First-principles data

cubic ZrO2 (space group Fm-3m), 6 GPa; RPBE; calculated smallest direct gap: 3.867 eV; vs measured: ZrO2 (monoclinic, P21/c) at ambient pressure: smallest direct gap = 5.3 eV (electron energy loss spectroscopy)
Bi2Te3, sheet, uniaxially strained by +3% along a shortest lattice vector; GGA-PBEsol; ionization energy: 5.46 eV
hexagonal NbMoSe4 (space group P-6m2); optB88-vdW; density of states within about 0.2 eV of the Fermi level: 0.481 states/eV per atom
TaVSe5 (space group I4mm); GGA-PBE; density: 3.932 g/cm³; mean distance to the nearest neighbour: 2.375 Å; lattice constant a: 6.666 Å; lattice constant c: 11.91 Å; mean distance from the Se site to its 2 nearest neighbours: 2.422 Å
rhombohedral Bi2HfMg (space group R-3m); r2SCAN+rVV10; density of states within about 0.2 eV of the Fermi level: 0.284 states/eV per atom; mean Fermi velocity: 5.573 10⁵ m/s
hcp Cd (space group P63/mmc); GGA-PBEsol; density of states within about 0.2 eV of the Fermi level: 0.284 states/eV per atom; mean Fermi velocity: 11.84 10⁵ m/s
simple cubic Bi (space group Pm-3m), at 1 GPa; PBE+SOC; density of states within about 0.2 eV of the Fermi level: 0.600 states/eV per atom; mean Fermi velocity: 11.84 10⁵ m/s
4H-SiC, +1.5% (0001) biaxial strain; DFT-LDA; energy relative to the unstrained cell: 8.461 meV/atom; mean in-plane stress, positive in tension: 8.668 GPa
monoclinic W2NbTa (space group P2/m), -3% [010] uniaxial strain; MACE-MPA-0 (machine-learned potential); volume: 16.9 Å³ per atom
beta1-ZnNi (space group P4/mmm), [100] axis strained by +3%, remaining dimensions unchanged; GGA-PBEsol; calculated band gap: 0.00 eV
monoclinic SnSi5C6 (space group C2), 10 GPa; r²SCAN; lattice constant a: 9.827 Å; lattice constant b: 4.407 Å; lattice constant c: 6.223 Å; density: 4.299 g/cm³; mean distance to the nearest neighbour: 1.877 Å; shortest distance from Sn to its first shell of neighbours: 2.084 Å
tetragonal ZrHf2CN2 (space group I4/mmm); GGA-PBEsol; resistivity times mean free path, ρλ (along c): 18.67 10⁻¹⁶ Ω m²
hexagonal MoTaS4 (space group P-6m2); PBE+D3(BJ); volume: 18.0 Å³ per atom
tetragonal NbNO (space group I41md), -1% [110] uniaxial strain; HSE06@PBE; calculated band gap: 2.47 eV; vs measured: NbNO (P21/c): band gap = 2.1 eV (film)
Zr3CN (space group R3c); GGA-PBE; density of states within about 0.2 eV of the Fermi level: 0.780 states/eV per atom
Li2HgGeO4 (space group C2221); SevenNet-0+D3(BJ) (machine-learned potential); volume: 12.8 Å³ per atom